compound & space group & case & expt. & method & remark & result \\
\hline
SrCuSF & P4/nmm & - & - & the study of doping limits (r²SCAN+rVV10, against HSE06's band edges) & - & n-type pinning energy below the CBM 1.93 eV \\
HfTi2N4 & Cmcm & - & - & DFT-PBEsol & - & cell volume per atom 10.1 Å3/atom \\
Cs2(NO2)(NO3) & Ima2 & - & - & r²SCAN+rVV10 & - & ρ_calc 3.75 g/cm3; energy relative to competing phases 15 meV atom⁻¹; cohesive energy (E_coh) 3.89 eV atom⁻¹ \\
HgZn3S4 & Pmn21 & - & - & DFT-HSE06 & - & calculated direct band gap 2.46 eV; calculated Eg (with SOC) 2.45 eV \\
Bi24TcAs7S48 & P1 & - & - & r²SCAN+rVV10 & - & heat of formation -0.35 eV atom⁻¹ \\
Cu2ZnSiSe2S2 & Pc & - & - & DFT-HSE06 & - & calculated band gap 2.46 eV \\
LiCaN & Pnma & - & formation enthalpy -217 kJ/mol, or -0.749 eV/atom (powder, high-temperature oxide melt drop solution calorimetry) & DFT-r2SCAN & - & heat of formation -0.78 eV atom⁻¹ \\
Mg2HgS3 & Fdd2 & - & - & the Wannier-Mott model (on r²SCAN's masses and permittivity) & by the Wannier-Mott model & calculated electron–hole binding energy counted in the optical gap E_opt 0.11 eV \\
Ba23Sr8VO32 & P4/mmm & - & - & r²SCAN0 & - & calculated band gap 3.22 eV \\
NaCuTe2(201) & P4/nmm & - & - & DFT-r2SCAN & - & surface energy 0.26 J m⁻² \\
Ba3PtGa2 & Pnma & neutral gallium vacancy defect, under gallium-rich conditions & - & DFT-r2SCAN & - & E_form 0.65 eV \\
Sr24Hf6O35Te & P1 & - & - & DFT-r2SCAN & - & ρ_calc 5.98 g/cm3; energy relative to competing phases 121 meV atom⁻¹; cohesive energy (E_coh) 5.91 eV atom⁻¹ \\
Mn3Al5(104) & P4/mmm & - & - & DFT-r2SCAN & - & surface energy 1.31 J m⁻² \\
LiLaBi2 & P4/nmm & - & - & DFT-r2SCAN & - & cell volume per atom 28.8 Å3/atom \\
CH5PO3N2 & P-1 & - & - & HSE06+D3 & - & calculated direct band gap 5.93 eV; ρ_calc 1.88 g/cm3; energy relative to competing phases 102 meV atom⁻¹ \\
TlSe-type TlInTe2 & - & - & band gap 0.86 eV (indirect) & r²SCANh & - & calculated direct band gap 1.46 eV; calculated Eg (with SOC) 1.21 eV; ρ_calc 7.01 g/cm3; energy relative to competing phases -75 meV atom⁻¹ \\